Simulation summary

formula	symmetry	case	theory	remark	result	lab value
Ge1 La1 N1 Pd1	P4/nmm, No. 129	-	optPBE-vdW	-	calculated band gap 0.00 eV	-
Al1 O4 Sc1 Zn1	R3m, No. 160	-	mBJ	doubtful	electron effective mass m* 2.57 m₀	-
CaAl2O4	P21/m	+1.2% uniaxial strain along [100]	DFT-r2SCAN	-	first-shell O bond distance (max.) 2.008 angstrom; ⟨ε_⊥⟩ -0.199 %	-
As1 Br1 Sr2	R-3m, No. 166	+3.6% biaxial strain in the (0001) plane, other dimensions held	TPSS	-	ΔE vs. the undeformed cell 18.99 meV/atom; ⟨σ_∥⟩ (tension positive) 2.344 GPa	-
Ag2 Y1 Zn2	I4/mmm, No. 139	-	DFT-HSE06	-	mean atomic volume 19.7 Å3/atom	-
Ba2 Pb1 Si1 Zn2	P-6m2, No. 187	+1.5% shear strain between [1-100] and [11-20]	DFT-HSE06	without LO-TO splitting	highest phonon wavenumber at q = 0 (without LO–TO splitting) 221 cm-1	-
chromium tetraboride (CrB4)	Immm, No. 71	+1.6% uniaxial strain along [100]	MACE-MPA-0 (machine-learned potential)	-	mean atomic volume 7.6 Å3/atom	unstrained CrB4 (Immm): volume 7.45 Å³/atom (diffraction)
Bi1 O2 Se1 Y1	Cmcm, No. 63	-	DFT-HSE06	-	average distance from Y to its 4 nearest neighbors 2.253 angstrom	-
Mg3 N6 Ti1 Zr2	C2/m, No. 12	-	DFT-PBEsol	-	ε(0) 143.4	-
Al1 Ga2 Mn6 Si3	Immm, No. 71	-	MACE-MPA-0 (machine-learned potential)	-	formation enthalpy -0.23 eV/atom	-
Ge4 Sn1	Imma, No. 74	+1.2% biaxial strain in the (100) plane	PET-OMat-S (machine-learned potential)	without LO-TO splitting	highest phonon wavenumber at q = 0 (without LO–TO splitting) 257 cm-1	-
Al5 Bi3 Se3	Pmm2, No. 25	-	DFT-HSE06	-	calculated band gap 0.60 eV	-
O1 S8 W3	Cmmm, No. 65	at 6 GPa	DFT-HSE06	-	calculated band gap 0.00 eV	-
Rb2NaInI4	P2/m	-	DD-r2SCANH	-	calculated direct band gap 4.683 eV	-
Ga2 Mg1 Sc1	P4/mmm, No. 123	-	DFT-r2SCAN	-	calculated band gap 0.00 eV	-
Nb1 Rb3 Se1 Te3	R3m, No. 160	+1.2% biaxial strain in the (0001) plane	DFT-r2SCAN	-	cell parameter a 12.77 angstrom; cell length c 7.276 angstrom; mass density 3.934 g cm⁻³; average nearest-neighbour interatomic distance 2.862 angstrom; shortest Se–neighbor distance in the first coordination shell 2.370 angstrom; first-shell Se bond distance (max.) 2.370 angstrom	-
Al1 Ga1 N1 P1	P3m1, No. 156	-1.5% uniaxial strain along [11-20]	SevenNet-l3i5 (machine-learned potential)	-	lowest zone-center optical phonon frequency (negative if imaginary) 61.74 cm-1	-
Al1 Pb3	Pm-3m, No. 221	-	PET-OMAD-S (machine-learned potential)	-	bulk modulus 43 GPa	-
WPd4	R-3m	-	PET-OMat-S (machine-learned potential)	-	formation enthalpy -0.03 eV/atom	-
ZnAl2O4 spinel	Fd-3m	-2.25% uniaxial strain along [111]	DFT-r2SCAN	-	ΔE vs. the undeformed cell 5.442 meV/atom; uniaxial tensile stress (negative in compression) -8.179 GPa	-
Pt1 Ta1	P4/nmm, No. 129	-1.5% biaxial strain in the (100) plane	PBEsol+SOC	-	mean density of states in a window of roughly ±0.2 eV centred on E_F 0.486 states/eV per atom; average v_F 5.342 10⁵ m/s	-
Al1 O3 Si1	P-31m, No. 162	-	HISS	-	mean atomic volume 10.6 Å3/atom	-
Cu1 In2	P4/mmm, No. 123	-	DFT-PBEsol	-	bulk resistivity × MFP, basal plane 9.513 10⁻¹⁶ Ω m²; ρ_0λ along c 8.303 10⁻¹⁶ Ω m²	-
GaCl	Cmcm	+1.6% uniaxial strain along [001], other dimensions held	r2SCAN+D3(BJ)	doubtful: it relaxed to a cell whose proportions differ from the given one's by over 8%	ΔE vs. the undeformed cell 1.067 meV/atom; uniaxial tensile stress (negative in compression) 1.354 GPa	-
Cl6 Cs2 Mg1 Pb1	Fm-3m, No. 225	-	PET-MAD-S 1.6 (machine-learned potential)	-	bulk modulus 30 GPa	-
F6 Pb1 Zn1	R-3, No. 148	-	RPA@r2SCAN	-	formation enthalpy -2.16 eV/atom	-
Ge1 Sn1	C2/m, No. 12	at 4 GPa	PET-OMat-S (machine-learned potential)	-	lowest zone-center optical phonon frequency (negative if imaginary) 32.91 cm-1	-
α-lead difluoride	Pnma, No. 62	-	DFT-HSE06	doubtful: it includes the strain energy of another functional's geometry	formation enthalpy -2.40 eV/atom	formation enthalpy -677 kJ/mol (orthorhombic)
Au2 In1 Sb1	Pm, No. 6	-0.75% uniaxial strain along [010]	MACE-MPA-0 (machine-learned potential)	-	lowest zone-center optical phonon frequency (negative if imaginary) 31.81 cm-1	-
Au7 Fe1	Fm-3m, No. 225	-	PBEsol+SOC	not the ground state	calculated band gap 0.00 eV	-
mercury oxide (HgO)	P3_221, No. 154	+4.5% biaxial strain in the (11-20) plane	r2SCAN+D3(BJ)	-	cell parameter a 3.679 angstrom; cell length c 9.155 angstrom; mass density 10.49 g cm⁻³; strain along the (11-20) plane normal -3.564 %	unstrained HgO (P3121): a = 3.577, c = 8.681 Å (diffraction); unstrained HgO (trigonal, P3121): density 11.14 g/cm³
RbGaGeBr6	P312	-	PET-OMat-S (machine-learned potential)	-	formation enthalpy -1.06 eV/atom	-